DFT results

| Formula | Space group | Case | Functional | Remark | Result | lab value |
|---|---|---|---|---|---|---|
| tetragonal Mg-Ni-Zn compound Mg4NiZn3 | P4/mmm | - | r²SCAN | - | cell length a 3.154 Å; unit cell dimension c 13.15 Å; density 4.468 g/cc; ⟨dNN⟩ 2.746 Å | - |
| tetragonal manganese copper nitride (MnCuN) | P4/nmm | under an applied pressure of 12 GPa | HSE | doubtful: it relaxed to a cell whose proportions differ from the given one's by over 8% | frequency of the lowest Γ-point optical mode (negative values denote imaginary frequencies) 111.8 cm⁻¹ | - |
| Rb2Li2PtO4 | C2/m | - | r²SCAN | - | static dielectric constant 9.8 | - |
| cubic Sc-Pd-Au-Sn compound ScPdAuSn | F-43m | - | GGA-PBEsol | - | theoretical band gap 0.00 eV | - |
| tetragonal beryllium gold vanadium oxide (BeAuVO4) | I-4 | - | r2SCAN-L | doubtful | CBM effective mass 1.23 m0 | - |
| orthorhombic Ga3In2BSb6 | Pmm2 | - | PET-MAD-S 1.6 (machine-learned potential) | - | isotropic shear modulus μ (Hill approximation) 29.01 GPa; VRH Young's modulus 73.30 GPa; ν_VRH 0.263; estimated Vickers hardness (empirical correlation) 4.381 GPa; aggregate compressional wave velocity VP 3.985 km s⁻¹; vt (polycrystal) 2.259 km s⁻¹ | - |
| tetragonal magnesium silver aluminum selenide (Mg2AgAlSe4) | I-42m | (001) plane strained biaxially by +1.6% | GGA-PBEsol | - | frequency of the lowest Γ-point optical mode (negative values denote imaginary frequencies) 43.28 cm⁻¹; one-third of the trace of the high-frequency dielectric tensor 5.861; static refractive index n(0) averaged over directions 2.421; birefringence (ne − no) -0.081 | - |
| orthorhombic praseodymium nickel carbide (PrNiC2) | Amm2 | - | MS-B86bl | - | ΔEf -0.36 eV atom⁻¹ | - |
| Cu2Au | Immm | on the lattice of Pd2Au | HSE12s | - | theoretical band gap 0.00 eV | - |
| L12 Rh3Ti | - | - | GGA-PBEsol | - | mean atomic volume 13.7 A^3/atom | volume = 13.96 Å³/atom (diffraction) |
| orthorhombic Rb2Cs2Br3I | Cmmm | - | WC | doubtful | mh* (harmonic average over directions) 1.952 m0 | - |
| cubic Pd-Sn compound PdSn2 | Fm-3m | - | PET-OMAD-S (machine-learned potential) | - | ΔEf -0.44 eV atom⁻¹ | PdSn2 (I41/acd): formation enthalpy = -150 kJ/mol, or -0.518 eV per atom (at 300 K, by direct drop calorimetry) |